formula	space group	case	method	remark	volume [Å³/atom]	expt.
ordered Zr0.5Ti0.5Cu	Cm, #8	under uniaxial strain of -0.5% in the [001] direction	DFT-PBEsol	-	15.3	-
Mn3Co3Pt2	P4mm, #99	-	DFT-PBE	not the ground state	13.3	-
Sr2HfNbO6	P4/mmm, #123	-	DFT-PBE	-	13.8	-
wurtzite aluminium nitride	P6_3mc, #186	under uniaxial strain of -1% in the [0001] direction	MEAM (force field)	-	10.4	unstrained AlN (P63mc): volume 10.43 Å³/atom (diffraction)
Mo6NiTe8	R-3, #148	-	DFT-PBEsol	-	22.6	-
ScGaN2	C2	-	PET-OMAD-S (machine-learned potential)	-	10.3	-
CoPtNi2Si4	P2_1/m, #11	-	SevenNet-0 (machine-learned potential)	-	12.8	-
ordered Zr0.25Ti0.75O2	C222, #21	under uniaxial strain of +1% in the [010] direction	MACE-MPA-0 (machine-learned potential)	-	12.6	-